Simulation summary

formula	space group	system	functional	remark	heat of formation [eV atom⁻¹]	lab value
Sn2HfTiO6	Fm-3m	-	MACE-MPA-0 (machine-learned potential)	-	-2.5	-
NbHfEuKO6	P4/nmm	-	SevenNet-0 (machine-learned potential)	-	-2.9	-
Ga7InSe7S	P3m1	-	PBE+D3(BJ)	-	-0.6	-
LaInPb	I41md	-	DFT-PBE	-	-0.3	-
tetragonal tungsten trioxide	P4/ncc	-	rSCAN	doubtful: it includes the strain energy of another functional's geometry	-2.3	WO3 (P21/c): formation enthalpy = -842.9 kJ/mol
TiSnBa2O6	Fm-3m	-	DFT-PBEsol	-	-2.8	-
AlCu3	Pmmn	-	DFT-PBE	-	-0.2	AlCu3 (phase not stated): formation enthalpy = -16.8 kcal/mol (298 K)
Co3Pd	Pmm2	-	PET-OMat-S (machine-learned potential)	-	0.1	-
BaTaTe3	P63/mmc	-	PET-OMat-S (machine-learned potential)	-	-0.8	-
MoNbS4	-	freestanding sheet	WC	-	-1.1	-
KBiSn2O6	P4/mmm	-	MACE-MPA-0 (machine-learned potential)	-	-1.6	-
In2Ga3Al3N8	Pm	Pm order with 43% unlike pairs	DFT (LDA)	doubtful: it includes the strain energy of another functional's geometry	-0.9	-
silica (SiO2)	C2/m	-	TPSS	doubtful: it includes the strain energy of another functional's geometry	-2.7	SiO2 (low quartz (α), P3121): formation enthalpy = -910.7 kJ/mol, or -3.1463 eV/atom (298 K)
TaNb4ZrN6	P3m1	-	PET-OMat-S (machine-learned potential)	-	-1.1	-
NiFe3Li3O8	R-3m	-	DFT (r2SCAN)	-	-1.7	-
Ga2PAs	P3m1	P3m1 order with 17% unlike pairs	PET-OMat-S (machine-learned potential)	-	-0.4	-
zirconium disulfide (ZrS2)	I41/amd	-	PET-MAD-S 1.6 (machine-learned potential)	-	-1.7	ZrS2 (α, P-3m1): formation enthalpy = -1.9948 eV/atom (298 K)
Ni6FeMn	P4/mmm	-	PET-OMat-S (machine-learned potential)	-	-0.1	-
Co2Pd4Si3	Amm2	spins ferromagnetic	DFT (r2SCAN)	doubtful: it includes the strain energy of another functional's geometry	-0.5	-
Cu2SnGeO4	Cm	-	DFT (LDA)	doubtful: it relaxed to a cell whose proportions differ from the given one's by over 8%	-0.9	-
hexagonal copper(II) selenide	-	-	PET-MAD-S 1.6 (machine-learned potential)	-	-0.2	formation enthalpy = -39.6 kJ/mol (at 298 K, by calorimetry)
Al2YLaO6	P-3m1	-	DFT-PBE	-	-3.1	-
MgCdSn2O4	P3m1	-	SevenNet-0 (machine-learned potential)	-	-1.3	-
Sn2CuPd	Pnnm	-	MACE-MPA-0 (machine-learned potential)	-	-0.3	-